First-principles data

Experimentally, Pd (Fm-3m) has a = 3.89 Å (fcc). Calculations on fcc palladium with HSE06 yield an a of 3.911 Å.

Measurements on YB2 (P6/mmm) find a = 3.29, c = 3.835 Å (diffraction). With BLYP, we obtain for AlB2-type YB2 [P6/mmm] an a of 3.318 Å and a unit cell dimension c of 3.913 Å.

In experiments on Cs2HgSe2 (Pbam), a = 8.185, b = 10.33, c = 4.711 Å (100 K, diffraction, on the paper's own axes). Calculations on orthorhombic Cs₂HgSe₂ [Pbam, #55] with PBEsol yield an a of 8.187 Å, a lattice parameter b of 10.279 Å and a unit cell dimension c of 4.719 Å.

When BaNaO9P3 (P212121) is measured, a = 5.785, b = 11.055, c = 12.278 Å (diffraction, on the paper's own axes). Calculations on orthorhombic BaNaO₉P₃ [P2₁2₁2₁, #19] with PBE yield an a of 5.900 Å and a lattice parameter b of 11.272 Å.

Calculations on monoclinic B₃Cd₄LuO₁₀ [Cm, #8] with rVV10 yield an a of 8.013 Å, a lattice parameter b of 15.913 Å, a unit cell dimension c of 3.487 Å and a lattice angle β of 99.70 degrees.

When LuB2 (P6/mmm) is measured, a = 3.246, c = 3.704 Å (hexagonal). Calculations on AlB2-type lutetium diboride with HSE06+D3 yield an a of 3.202 Å and a unit cell dimension c of 3.662 Å.

In experiments on Gd2O3 (Ia-3), a = 10.813 Å. Calculations on Gd2O3 [Ia-3] with PBE yield an a of 10.853 Å.

Measurements on Ba2BiInS5 (Cmc21) find a = 4.253, b = 18.252, c = 12.685 Å (293 K, diffraction, on the paper's own axes). Calculations on orthorhombic Ba₂BiInS₅ [Cmc2₁, #36] with LDA yield an a of 4.112 Å, a lattice parameter b of 17.947 Å and a unit cell dimension c of 12.498 Å.